- RuIr (P4/mmm), (001) biaxial strain, ε = +2.25%: PBEsol (remark: without LO-TO splitting) highest-frequency Γ mode without LO–TO splitting 168 1/cm
- LaVGe4 (F222): WC electronic density of states near the Fermi level (within about 0.2 eV) 0.663 states/eV per atom, spin polarization P close to the Fermi level -13.36 %, maximum atom-resolved spin moment 0.793 μB
- ordered AlAs0.75Sb0.25 (Amm2): PBE formation enthalpy -0.4 eV atom⁻¹
- AlN (F-43m), (111) biaxial strain, ε = -1%: GW (G0W0 from PBE) calculated energy band gap 4.7 eV [measured: unstrained AlN (zinc blende, F-43m): band gap = 5.34 eV (indirect)]
- TaSbV2O10 (P4), -0.8% biaxial strain in the (001) plane: PBEsol (remark: doubtful) hole effective mass m_h* harmonically averaged over directions 2.062 m0
- monoclinic AlNbO4, applied [001]–[010] shear of +5.4%: PBEsol calculated minimum direct energy gap 3.898 eV
- SnSi2 (P-3m1): PBEsol ρ 3.947 g/cm3, mean distance to the closest neighbouring atom 2.449 Å, a 4.103 Å, c-axis lattice parameter 10.09 Å, mean bond length between the Sn site and its 4 nearest neighbours 2.560 Å
- EuPt3 (Fm-3m): PET-OMat-S (machine-learned potential) formation enthalpy -0.4 eV atom⁻¹
- InAlN2 (P3m1), +3% uniaxial strain along [0001]: PBEsol mean lateral strain ε_lat -0.753 %
- SrLaMn3O7 (P21): PBE+U maximum atom-resolved spin moment 3.850 μB
- trigonal Te: PET-MAD-S 1.6 (machine-learned potential) V/N 37 A^3/atom [measured: volume = 33.94 Å³/atom (diffraction)]
- Ca3CTe (Pm-3m): TPSS (remark: doubtful) Hill shear modulus 36.91 GPa, Hill Young's modulus E_H 86.54 GPa, elastic tensor component C11 95.29 GPa, elastic tensor component C12 18.40 GPa, elastic tensor component C44 35.92 GPa, Poisson's ratio (Voigt–Reuss–Hill average) 0.172
- Al2Te3, sheet: r²SCAN formation enthalpy -0.4 eV atom⁻¹
- PtIn2 (Fm-3m): PBEsol elastic tensor component C44 32.64 GPa, Poisson's ratio (Voigt–Reuss–Hill average) 0.372, v_L (polycrystal) 3.707 km/s, polycrystalline shear wave velocity 1.672 km/s, elastic-constant Debye temperature T_D 202.1 K
- Al2PAs (P3m1): GFN1-xTB (tight binding) elastic tensor component C44 27.00 GPa, Poisson's ratio (Voigt–Reuss–Hill average) 0.293, Vickers hardness H_V from an empirical formula 4.978 GPa, v_L (polycrystal) 6.029 km/s, polycrystalline shear wave velocity 3.264 km/s, elastic-constant Debye temperature T_D 390.3 K
- ordered Sn0.125Ge0.25Si0.625 (P3m1), under 4 GPa pressure: r²SCAN relative change in volume ΔV/V_0 -4.468 %